With DFT (PBEsol), we obtain for low-temperature Li3AsO4 a length of lattice vector a of 6.259 Å, a b-axis length of 5.377 Å, a c-axis lattice parameter of 4.949 Å, a density of 3.185 g/cm³ and a mean nearest-neighbour (NN) spacing of 1.793 Å. As measured, it has a = 6.276 Å (powder X-ray diffraction, on the paper's own axes) and a density of 3.07 g/cm³ (orthorhombic, 288 K).
Calculations on C (Fd-3m) with DFT-LDA yield a modulus of rigidity (Hill average) of 539.8 GPa, a modulus of elasticity (Hill average) of 1168 GPa, an elastic stiffness coefficient c11 of 1098 GPa, an elastic stiffness coefficient c12 of 149.8 GPa and an elastic stiffness coefficient c44 of 588.5 GPa. Experimentally, it has a shear modulus of 535 GPa (diamond), a Young's modulus of 1100 GPa (diamond, bulk), a C11 of 1077 GPa (diamond, single crystal, 298 K), a C12 of 125 GPa (diamond, 300 K) and a C44 of 577.4 GPa (cubic, 298 K).
Calculations on HfSe2 (P42/mnm) with DFT (PBEsol) yield a calculated E_gap of 0.00 eV. Measurements on HfSe2 (P-3m1) find a band gap of 1.1 eV.
With PET-MAD-S 1.6+D3(BJ) (machine-learned potential), we obtain for MoSSe (P-6m2) (+0.8% biaxial strain in the (0001) plane) an average volume per atom of 19.4 Å3/atom.
Calculations on cinnabar-type HgTe (-1% biaxial strain in the (0001) plane) with r2SCAN meta-GGA (remark: without LO-TO splitting) yield a highest optical phonon frequency at Γ of 177 1/cm. Experiment gives HgTe (zinc blende, F-43m) a highest zone-centre phonon of 116 cm⁻¹ (film, 1.5 K, resonant Raman scattering).
With DFT (PBEsol), we obtain for Al2CS (P3m1) (-2.4% biaxial strain in the (11-20) plane) an energy relative to the unstrained structure of 12.53 meV/atom and an avg. in-plane stress (+ = tension) of -5.323 GPa.
With PBE+D3(BJ), we obtain for VZrS2Se2 (P-3m1) (+1.5% biaxial strain in the (0001) plane) a calculated E_gap of 0.00 eV.
With DFT (PBE), we obtain for Sr2ScSbO6 (I4/m) an E_f of -2.70 eV per atom.
Calculations on Ga2PAs (P-4m2) with DFT (PBEsol) yield a calculated E_gap of 1.05 eV. As measured, Ga2PAs (alloy, F-43m) has a band gap of 2.0 eV (300 K).
With PBE+D3, we obtain for SnSSe (P63mc) (-0.75% biaxial strain in the (0001) plane) (remark: without LO-TO splitting) a highest optical phonon frequency at Γ of 318 1/cm.
Calculations on WGeSi (Cm) (+1% uniaxial strain along [010]) with DFT (PBEsol) yield an average volume per atom of 14.3 Å3/atom.
With PBE+D3, we obtain for SnGe (R3m) (+1.6% biaxial strain in the (0001) plane) an average volume per atom of 31.1 Å3/atom.